wurtzite zinc(II) sulfide, -1% uniaxial strain along [0001] | PBEsol | cell volume per atom: 19.1 Å^3/atom; vs expt.: unstrained ZnS (P63mc): volume 19.81 Å³/atom (diffraction)
ordered HgS0.5Te0.5 (P3m1, No. 156) | rSCAN | cell volume per atom: 30.8 Å^3/atom
B2 RuZr (Pm-3m, No. 221), at 8 GPa | r²SCAN | cell volume per atom: 16.7 Å^3/atom; vs expt.: RuZr (Pm-3m) at ambient pressure: volume 17.21 Å³/atom (diffraction)
CNTi2 (R3m, No. 160) | PBE | cell volume per atom: 12.6 Å^3/atom
rock-salt InSb (Fm-3m) | PBEsol | cell volume per atom: 27.5 Å^3/atom; vs expt.: InSb (F-43m): volume 33.85 Å³/atom (diffraction)
AlB3N4 (P-43m, No. 215) | PBE+D3(BJ) | cell volume per atom: 7.0 Å^3/atom
Al6Ca (Pm-3m, No. 221) | PBEsol | cell volume per atom: 32.7 Å^3/atom
zinc-blende gallium(III) antimonide (F-43m, No. 216) | r²SCAN | cell volume per atom: 28.9 Å^3/atom
InS2Ta (P-6m2, No. 187) | PBEsol | cell volume per atom: 20.2 Å^3/atom
CoCuAl3 (P3m1) | PET-OMat-S (machine-learned potential) | cell volume per atom: 14.2 Å^3/atom
Al2GaN3 (I4/mmm, No. 139), -0.75% biaxial strain in the (100) plane | r²SCAN | cell volume per atom: 8.5 Å^3/atom
PtS (platinous sulfide) (P42/mmc, No. 131), at 3 GPa | PET-OMat-S (machine-learned potential) | cell volume per atom: 18.5 Å^3/atom; vs expt.: PtS (P42/mmc) at ambient pressure: volume 18.36 Å³/atom (diffraction)